Calculated properties

| formula | symmetry | system | method | remark | result | observed |
|---|---|---|---|---|---|---|
| W3MoSSe7 | P3m1 | +2% biaxial strain in the (0001) plane, other dimensions held | r2SCAN+rVV10 | - | CBM effective mass 0.45 mₑ | - |
| Ca1 Li2 Si2 | I4/mmm | P = 6 GPa | PW91 | - | calculated energy gap 0.00 eV | - |
| Cd6 S4 Se1 Te1 | P3m1 | - | Stillinger-Weber (force field) | - | incompressibility 57 GPa | - |
| Al3 Rh1 | P-6m2 | - | PET-OMat-S (machine-learned potential) | - | elastic tensor component C44 2.89 GPa; νH 0.420 | - |
| PtNi3Si4 | R3 | at 3 GPa | PBEsol | - | density of states within about 0.2 eV of the Fermi energy 0.363 states/eV per atom | - |
| CoPd2Si6 | I4/mmm | on the lattice of CoNi2Si6 | PBEsol | - | average nearest-neighbour interatomic distance 2.290 Å; average distance from the Pd site to its 8 nearest neighbors 2.352 Å | - |
| Co2ZrSi2 | I4/mmm | -0.75% uniaxial strain along [110] | LDA | - | volume per atom 12.8 Å³/atom | - |
| ordered W0.75Mo0.25O3 | I4mm | uniaxial [110] strain of -2.4%, laterally clamped | PBEsol | doubtful: two programs disagree under PBEsol | E_strain 9.035 meV atom⁻¹ | - |
| Nb2CS MAX phase | P63/mmc | - | PBEsol | - | volume per atom 13.3 Å³/atom | - |
| Ge3 P4 | P6_3/m | - | PBE | - | volume per atom 24.4 Å³/atom | - |
| Hf1 S1 Se1 | P-3m1 | P = 8 GPa | PBE+D3(BJ) | - | relative volume change -13.19 % | - |
| Au3Ag4In5 | P3m1 | - | PBE+D3(BJ) | - | volume per atom 20.3 Å³/atom | - |
| O3 Sc1 Y1 | P6_3/mmc | P = 3 GPa | PBE | - | a 3.582 Å; length of lattice vector c 12.60 Å; ρ_calc 4.314 g cm⁻³; average nearest-neighbour interatomic distance 2.178 Å; minimum distance from O to its nearest neighbors 2.068 Å; first-shell O bond distance (max.) 2.256 Å | O3 Sc1 Y1 (perovskite, Pnma) at ambient pressure: density 4.931 g/cm³ (from unit-cell volume) |
| Mg2 Se3 Sn1 | Immm | - | PBE | - | CBM effective mass 0.31 mₑ | - |
| Al1 Co4 Li1 Se8 | F-43m | - | SevenNet-l3i5 (machine-learned potential) | - | volume per atom 18.8 Å³/atom | - |
| ordered GeS0.25Se0.75 | Pmm2 | - | B3PW91 | - | calculated energy gap 1.40 eV | GeS0.25Se0.75 (alloy, Pnma): band gap 1.27 eV (nanostructure, diffuse reflectance) |
| beta-BiI | - | uniaxial [100] strain of +2% | GLLB-SC | - | calculated direct band gap 1.144 eV | unstrained BiI (C2/m): band gap 0.09 eV (ARPES) |
| α-Mg3Sb2 | - | uniaxial [0001] strain of +1.6%, laterally clamped | PBEsol0 | - | calculated direct band gap 2.361 eV | - |
| W2Mo2S7Se | Pm | -2% uniaxial strain along [010] | PBE+D3(BJ) | doubtful | CBM effective mass 0.57 mₑ | - |
| NaFeAs3O9 | P-6c2 | - | r²SCAN | - | largest on-site spin moment 3.710 Bohr magnetons | - |
| Ag2 Cu1 Sn1 | P3m1 | - | revPBE+SOC | doubtful | density of states within about 0.4 eV of the Fermi energy 0.361 states/eV per atom | - |
| Al2 Ba1 Si2 | Pnma | (001) in-plane biaxial strain of -1.5% | PBE | - | first-shell Si bond distance (max.) 2.569 Å | - |
| Mo1 O5 Sn1 | P2_1/m | (001) in-plane biaxial strain of -0.8% | rev-vdW-DF2 | doubtful | orientationally averaged effective hole mass (harmonic average) 2.961 mₑ | - |
| Pb3ZrSn2O9 | P4/mmm | - | MACE-MPA-0 (machine-learned potential) | - | softest optical mode frequency at q = 0 (negative if unstable) -121.0 cm^-1 | - |
| 3R-MoS2 | R3m | +0.5% biaxial strain in the (0001) plane | r²SCAN | - | orientationally averaged effective hole mass (harmonic average) 0.624 mₑ | unstrained MoS2 (2H, P63/mmc): hole mass 0.8 m_e (in the basal plane, 20 K, ARPES) |
| orthorhombic SiS2 | Ibam | -1.5% uniaxial strain along [010] | PBE+D3(BJ) | - | calculated direct band gap 2.965 eV | - |
| Sc3Co2PtSn3 | P-62m | - | PBE | - | a 7.401 Å; length of lattice vector c 3.518 Å | - |
| BaMnF4 | Cmc21 | spins alternating (001) planes | PBE | - | magnetization M 0.00 Bohr magnetons per atom | - |
| VNbTe4 | - | sheet | LDA | - | magnetization M 0.22 Bohr magnetons per atom | - |
| O4 Sn1 Zr1 | C2 | +1.5% equibiaxial strain in (001), other strain components zero | LAK | doubtful: a control may not isolate what it is meant to, or may not be quite as described | CBM effective mass 0.68 mₑ | - |
| As3 Cd2 I1 | C2/c | (001) in-plane biaxial strain of +1.5% | PBE | - | calculated direct band gap 1.082 eV | - |
| In2BSbAs2 | Imm2 | -1.5% biaxial strain in the (001) plane | LDA | - | calculated energy gap 0.22 eV | - |